First-principles data

At the WC level, Sn8AuAg in C222, orthorhombic shows a D(E) averaged from about 0.2 eV below to about 0.2 eV above EF of 0.465 states/eV per atom.
According to DFT (LDA), InGaPBi in Pmm2, orthorhombic has a lowest ω_opt(Γ) (< 0 if imaginary) of 32.02 cm⁻¹.
At the DFT-PBE level, MnBiO3 in P4mm, tetragonal shows a maximum spin magnetic moment on a single atom of 3.621 μB. Experimentally, MnBiO3 (monoclinic perovskite, C2) has an ordered moment of 3.2 μB (for Mn, 20 K, neutron powder diffraction).
According to r2SCAN+rVV10, GaIn3Pt2 in P-4m2, tetragonal has a D(E) averaged from about 0.2 eV below to about 0.2 eV above EF of 0.384 states/eV per atom.
At the DFT (LDA) level, AlB2-type ErSi2 (remark: doubtful) shows a D(E) averaged from about 0.2 eV below to about 0.2 eV above EF of 2.663 states/eV per atom, an average Fermi velocity of 0.953 10⁵ m/s and a spin polarization ratio near the Fermi energy of -84.27 %.
According to PET-OMat-S (machine-learned potential), Zn2CdMg3Se6 in P3m1, trigonal has a Voigt–Reuss–Hill shear modulus of 18.14 GPa, an E_VRH of 48.25 GPa, an elastic constant C11 of 72.66 GPa, an elastic constant C12 of 37.04 GPa, an elastic constant C13 of 30.58 GPa and an elastic constant C33 of 83.63 GPa.
At the PET-OMat-S (machine-learned potential) level, PdPt2TiSi4 in Pm, monoclinic ((001) biaxial strain, ε = -1.5%) shows a strain-induced change in total energy of 4.512 meV/atom and a direction-averaged in-plane stress σip (positive for tension) of -3.157 GPa.
According to SevenNet-l3i5 (machine-learned potential), SrCdSbF in P4/nmm has a V/N of 24.5 Å^3/atom.
At the DFT-r2SCAN level, Ag3KSe2 in C2/m, monoclinic ((010) biaxial strain, ε = -1.5%) shows a V/N of 23.7 Å^3/atom. Experiment gives unstrained Ag3KSe2 (C2/m) a volume of 23.98 Å³/atom (diffraction).
At the PET-OMat-S (machine-learned potential) level, LaCu2Ge2 in I4/mmm (at 8 GPa) shows a V/N of 17.0 Å^3/atom.
According to DFT-r2SCAN, ZrN in P63/mmc, hexagonal ((0001)-plane biaxial strain: +3%, cell clamped out of plane) has a lowest ω_opt(Γ) (< 0 if imaginary) of 153.0 cm⁻¹.
According to DFT-PBEsol, LuInGa2O6 in P-3m1 has an electron effective mass of 0.27 m0.
At the DFT-PBE level, Bi7As3 in Cm, monoclinic ((010) biaxial strain, ε = -2%) shows a strain-induced change in total energy of 5.457 meV/atom and a direction-averaged in-plane stress σip (positive for tension) of -1.151 GPa.
At the DFT-PBE level, cotunnite HfO2 (at 1.5 GPa) shows an electron effective mass of 0.93 m0.
According to PBE+U, BiCo4B3O10 in Cm, monoclinic has a magnetic moment per atom of 0.00 μB/atom.
At the DFT-PBEsol level, CoY2SrO5 in Immm, orthorhombic (ferromagnetic (110) sheets with alternating magnetization) shows a maximum spin magnetic moment on a single atom of 2.115 μB and an energy relative to the ferromagnetically initialized state of 214.4 meV per Co atom.
According to DFT-r2SCAN, AuCo3La2Si4 in P-4m2, tetragonal has a calculated band gap of 0.00 eV.
According to MACE-MPA-0 (machine-learned potential), Sc2YN3 in P-3m1, trigonal has an E_f of -1.84 eV per atom.
According to LAK, MoVN2 in R-3m, rhombohedral has a D(E) averaged from about 0.2 eV below to about 0.2 eV above EF of 0.786 states/eV per atom and an average Fermi velocity of 4.103 10⁵ m/s.
At the HSE06@PBE level, Al2YLaO6 in R32, rhombohedral ((0001) biaxial strain, ε = -0.8%) shows a calculated band gap of 6.63 eV.
At the SevenNet-0 (machine-learned potential) level, Ni2RhCo in Fm-3m shows a lowest ω_opt(Γ) (< 0 if imaginary) of 154.5 cm⁻¹.
At the DFT-PBE level, WMoSi4 in Cmmm shows an E_f of -0.42 eV per atom.
At the DFT-PBEsol level, AuCuTe2 in R-3m, rhombohedral (lattice parameters set to CuSbTe2 values) shows an average nearest-neighbor distance ⟨dNN⟩ of 2.880 Å and an average Au-site bond length (6 nearest neighbors) of 2.960 Å.
At the PBE+D3(BJ) level, Ta2ZrHfTe8 in P2/m, monoclinic (uniaxial [010] strain of +2.4%) shows a D(E) averaged from about 0.4 eV below to about 0.4 eV above EF of 0.478 states/eV per atom, a strain-induced change in total energy of 3.744 meV/atom and a uniaxial stress (+ tensile, − compressive) of 1.724 GPa.